## trigonal Ti$_{2}$VS$_{2}$Se$_{4}$ (space group P3m1, no. 156)
DFT-LDA results
net spin moment: 0.08 μB/atom

## cubic BaFeO$_{3}$ (space group Pm$\bar{3}$m, no. 221), shear strain of +2.25% between the [001] and [110] directions
DFT-LDA results
net spin moment: 0.69 μB/atom
expt.: unstrained BaFeO3 (cubic perovskite, Pm-3m): saturation moment per atom = 0.7 μB (powder, in a saturating field, magnetisation)